r²SCAN+rVV10 run on orthorhombic CrI2 finished: maximum local moment m_max = 3.68 μB, saturation magnetization = 0.00 T, ferromagnetic stabilization energy relative to the lowest competing magnetic order = -9 meV per magnetic atom; vs measured: ordered moment 2.95 μB (for Cr, 8 K, time-of-flight neutron powder diffraction)
r²SCAN+U run on Cu5O4 (Cmmm) finished: maximum local moment m_max = 0.62 μB, ferromagnetic stabilization energy relative to the lowest competing magnetic order = -38 meV per magnetic atom